C6H8N4O2 (P21/c): theory against experiment

Volume: calculated: r²SCAN+rVV10 7.71 Å³/atom | lab: 8.21 Å³/atom (100 K, diffraction)